DFT results

formula  symmetry  method  remark  highest Γ-point phonon frequency [1/cm]  observed
CsCl-type TlBr  Pm-3m  r²SCAN0  without LO-TO splitting  32  zone-centre TO phonon = 43 cm⁻¹ (infrared reflectivity oscillator fit)
WOCl4  #79  LAK  without LO-TO splitting  880  -
rock salt YbS  #225  GGA-PBE  without LO-TO splitting  215  zone-centre TO phonon = 199 cm⁻¹ (IR)
brucite Mg(OH)2  P-3m1  revPBE+D3  without LO-TO splitting  3745  highest zone-centre phonon = 3698 cm⁻¹ (brucite, A2u O-H stretching mode, IR-active)
γ-CuI  #216  revPBE  without LO-TO splitting  109  highest zone-centre phonon = 133 cm⁻¹ (single crystal, 80 K, Raman)
cubic CdF2  -  LAK  without LO-TO splitting  313  highest zone-centre phonon = 315 cm⁻¹ (300 K, Raman scattering)
scheelite SrWO4  I41/a  r²SCAN+D3  without LO-TO splitting  936  highest zone-centre phonon = 921 cm⁻¹ (room-temperature Raman scattering)
inverse spinel Fe2NiO4  #74  optB88-vdW  without LO-TO splitting  608  Fe2NiO4 (spinel, Fd-3m): highest zone-centre phonon = 700 cm⁻¹ (powder, Raman)
galena (PbS)  -  MS2  without LO-TO splitting  63  highest zone-centre phonon = 65.04 cm⁻¹ (300 K, zone-centre TO phonon)
monoclinic CuO  C2/c  LDA  without LO-TO splitting  560  highest zone-centre phonon = 633.5 cm⁻¹ (monoclinic tenorite, powder, in situ Raman)
wurtzite AlN  #186  revTPSS  without LO-TO splitting  715  AlN (F-43m): highest zone-centre phonon = 646 cm⁻¹ (film, infrared spectroscopic ellipsometry)
Al2Mg3Si3O12  #230  MS2  without LO-TO splitting  1061  -
pyrochlore Zr2Nd2O7  -  LAK  without LO-TO splitting  743  -
rock salt CoO  -  optB88-vdW  without LO-TO splitting  372  highest zone-centre phonon = 336 cm⁻¹ (at room temperature, by infrared reflectivity, on a single crystal)
Ca12Al14O33 (calcium aluminum oxide)  #82  revPBE+D3  without LO-TO splitting  910  -
orthorhombic TiYO3  -  RPBE  without LO-TO splitting  490  highest zone-centre phonon = 650 cm⁻¹ (single crystal, 80 K, polarized Raman scattering)
rock-salt MgS  Fm-3m  HSEsol  without LO-TO splitting  245  highest zone-centre phonon = 240 cm⁻¹ (infrared spectroscopy)
monoclinic GaTe  -  optB86b-vdW  without LO-TO splitting  271  highest zone-centre phonon = 283.8 cm⁻¹ (monoclinic, angle-resolved polarized Raman)
AlV2C MAX phase  -  r²SCAN+D4  without LO-TO splitting  706  -
α-MoO3  Pnma  r²SCAN+rVV10, harmonic  without LO-TO splitting  1058  highest zone-centre phonon = 996 cm⁻¹ (orthorhombic alpha, 300 K, micro-Raman)
LiH  Fm-3m  optB86b-vdW  without LO-TO splitting  588  highest zone-centre phonon = 592.4 cm⁻¹
zinc blende AlSb  -  rev-vdW-DF2  without LO-TO splitting  307  highest zone-centre phonon = 319 cm⁻¹ (infrared reststrahlen reflectivity)
AlTa2C MAX phase  #194  r²SCAN0  without LO-TO splitting  695  -
cubic GaN  -  r²SCAN+D4  without LO-TO splitting  554  highest zone-centre phonon = 552 cm⁻¹
Cs2SnI6 (cesium tin iodide)  #225  AM05  without LO-TO splitting  157  -
cubic BaF2  #225  vdW-DF3-opt2  without LO-TO splitting  245  highest zone-centre phonon = 240.9 cm⁻¹ (fluorite, single crystal, 300 K, Raman spectroscopy)
ilmenite TiNiO3  #148  r²SCAN+rVV10  without LO-TO splitting  700  highest zone-centre phonon = 705 cm⁻¹ (powder, Raman spectroscopy)
tetragonal spinel Mn2ZnO4  -  revPBE+D3  without LO-TO splitting  648  highest zone-centre phonon = 679 cm⁻¹ (tetragonal spinel, ceramic, 300 K, micro-Raman scattering)
zinc blende InP  #216  rVV10  without LO-TO splitting  283  highest zone-centre phonon = 306.9 cm⁻¹ (zinc blende (B3), confocal micro-Raman)
beta-MnS  F-43m  rev-vdW-DF2  without LO-TO splitting  296  MnS (rock salt, Fm-3m): highest zone-centre phonon = 185 cm⁻¹ (infrared reflectance)
tetragonal MoSrO4  -  vdW-DF2  without LO-TO splitting  835  highest zone-centre phonon = 886 cm⁻¹ (powder, FT-Raman)
NaCl-type NaBr  -  PET-OMat, harmonic, on a structure that the potential relaxed and DFT didn't  without LO-TO splitting  121  NaBr (Fm-3m): highest zone-centre phonon = 135 cm⁻¹ (film, far-infrared transmission)